First-principles data

crystal, space group, system, measured, theory, remark, result
NaAgCdSe2, P3m1, -, -, DFT-HSE06, -, calculated E_g (direct) 0.807 eV
MoFe2Pt3, "P4/mmm, tetragonal", -, -, DFT-r2SCAN, -, enthalpy of formation -0.3 eV/atom
SnSSe, "P3m1, trigonal", -, "SnSSe (alloy, P-3m1): band gap = 1.59 eV (nanostructure, diffuse reflectance)", SCAN0, -, calculated widest band gap in the vicinity of the Fermi level 2.086 eV; calculated energy separation between the highest filled and lowest empty states 2.086 eV
Hf2InC, R3m, "(11-20) surface, 9.8 Å film", -, DFT-PBEsol, -, surface energy 2.4 J/m²
Fe11CoB4, "Pm, monoclinic", -, -, DFT-PBEsol, -, total magnetic moment per atom 1.3 Bohr magnetons per atom
kesterite Cu2ZnGeS4, "I-4, tetragonal", "substitutional Cd impurity at the Ge site, 1-in-4 replacement", -, r2SCANh, doubtful, M_tot per cell 0.250 Bohr magnetons; largest local spin magnetic moment μ_spin 0.062 Bohr magnetons
Y4Sc3, I4/mmm, "(100) surface, 8.5 Å film", -, DFT-PBEsol, -, "near-Fermi-level density of states (DOS, window half-width ≈ 0.2 eV) 1.806 states/eV per atom"
LaSi2TaO8, "I-4, tetragonal", "neutral Ta-on-Si antisite (site 2 of 2), 24-atom host supercell", -, LMBJ, -, M_tot per cell 1 Bohr magnetons; largest local spin magnetic moment μ_spin 0.378 Bohr magnetons